Computed values

triclinic Lu₃TaO₄N₂ in P1, no. 1
functional: HSE
formation energy: -2.8 eV per atom

rhombohedral FeF₃ in R3̄, no. 148
functional: r2SCAN+U
theoretical E_g^dir: 3.86 eV

tetragonal Rb₂NaGdCl₆ in P4/mnc, no. 128
functional: r2SCAN+rVV10
formation energy: -2.5 eV per atom

tetragonal Rb₂MgHgBr₆ in P4/m, no. 83
functional: r²SCAN
crystal density: 4.55 g/cc
decomposition energy (negative if stable): 39 meV atom⁻¹
cohesive energy per atom: 2.63 eV per atom

double perovskite Ba₂YBiO₆
functional: r2SCAN+rVV10
remark: the crystal is unstable
ΔE for O₂ release: 4.18 eV per molecule

orthorhombic ReOsB₄ in Pmma, no. 51
functional: GGA-PBE
net magnetic moment μ: 0.0 Bohr magnetons per atom

Nd2O2S in P-3m1
functional: r²SCAN
volume: 19 Å^3/atom
expt.: volume 18.31 Å³/atom (diffraction)

triclinic BaAl₂SiS₆ in P1, no. 1
functional: r2SCAN+rVV10
formation energy: -1.5 eV per atom

trigonal Tl₂ThCl₆ in P3̄m1, no. 164
functional: GGA-PBE
formation energy: -1.7 eV per atom

monoclinic GaTaO₄ in P2₁, no. 4
functional: HSEsol
theoretical E_g^dir: 4.71 eV
theoretical band-gap energy (incl. SOC): 4.64 eV
crystal density: 8.68 g/cc
decomposition energy (negative if stable): 63 meV atom⁻¹
expt.: GaTaO4 (P2/c): band gap 4.61 eV (powder, diffuse reflectance)

matlockite-type SrClF
functional: PBE0
theoretical energy band gap: 8.1 eV

orthorhombic ScPtSi in Pnma, no. 62
functional: r²SCAN
energy required to release solid Sc: 2.36 eV per atom

FeMoO4 in P-1
functional: r2SCAN+U
theoretical energy band gap: 0.9 eV

KNiFeF6 in P4mm
functional: r2SCAN+U
net magnetic moment μ: 0.0 Bohr magnetons per atom

hexagonal NaAgF₂ in P6₃/mmc, no. 194
functional: HSE
theoretical E_g^dir: 3.84 eV

monoclinic K₂MoO₄ in C2/m, no. 12
functional: DD-r2SCANH with spin-orbit coupling
theoretical energy band gap: 8.2 eV

hexagonal RbAu in P6₃/mmc, no. 194
functional: GGA-PBE
crystal density: 4.19 g/cc
decomposition energy (negative if stable): 60 meV atom⁻¹
cohesive energy per atom: 2.12 eV per atom
expt.: RbAu (CsCl type, Pm-3m): density 6.78 g/cm³

triclinic Pb₂YF₇ in P1, no. 1
functional: r2SCANh
net magnetic moment μ: 0.0 Bohr magnetons per atom

rhombohedral CrF₃ in R3̄c, no. 167
functional: r2SCAN+rVV10
volume: 11 Å^3/atom

Li2MnCrO4 in C2/c
functional: PBE+U
formation energy: -2.2 eV per atom

chalcopyrite CdSiAs₂ in I4̄2d, no. 122
functional: GGA-PBE
net magnetic moment μ: 0.0 Bohr magnetons per atom

tetragonal NaLi₂NbO₄ in I4̄2m, no. 121
functional: r²SCAN
volume: 12 Å^3/atom

trigonal CaMg₃Zn₂P₄ in P3̄m1, no. 164
functional: r²SCAN
volume: 19 Å^3/atom

hexagonal LiTaO₂ in P6₃/mmc, no. 194
functional: HSEsol
net magnetic moment μ: 0.0 Bohr magnetons per atom

rhombohedral KBiSe₂ in R3̄m, no. 166
functional: GGA-PBE
net magnetic moment μ: 0.0 Bohr magnetons per atom

tetragonal MnPdAu in I4mm, no. 107
functional: r²SCAN
theoretical energy band gap: 0.0 eV

Ni2In-type MnNiGa
functional: r²SCAN
largest local moment: 3.76 Bohr magnetons
magnetic polarization J: 1.19 T
absolute spin polarisation at the Fermi level: 3 %
energy of the lowest non-ferromagnetic order relative to the ferromagnetic state: 32 meV per magnetic atom

LiAlGeO4 in I-4
functional: r²SCAN
crystal density: 3.34 g/cc
cohesive energy per atom: 5.36 eV per atom

perovskite MnTiO₃
functional: r2SCAN+U
formation energy: -2.8 eV per atom
expt.: MnTiO3 (pyrophanite, R-3): formation enthalpy -1360.1 kJ/mol (298.15 K)

hexagonal LuNi₅ in P6/mmm, no. 191
functional: GGA-PBE
theoretical energy band gap: 0.0 eV

monoclinic LiCo₂P₃O₁₀ in P2₁/m, no. 11
functional: r2SCAN+U
net magnetic moment μ: 0.0 Bohr magnetons per atom

monoclinic Pb₂HgCl₆ in C2/m, no. 12, ISPIN = 1
functional: r²SCAN
volume: 28 Å^3/atom